First-principles data

crystal  space group  method  volume [Å3/atom]  expt.
fluorite-type SiO2  Fm-3m  AM05  7.8  SiO2 (P3221): volume = 13.03 Å³/atom (diffraction)
intermetallic NbV₃  Fm3̄m  DFT (PBEsol)  14.1  -
Ga₄Sb₃P  P4̄3m  DFT-LDA  25.6  -
wurtzite cadmium telluride  P6₃mc  RPBE  37.4  CdTe (F-43m): volume = 34.01 Å³/atom (diffraction)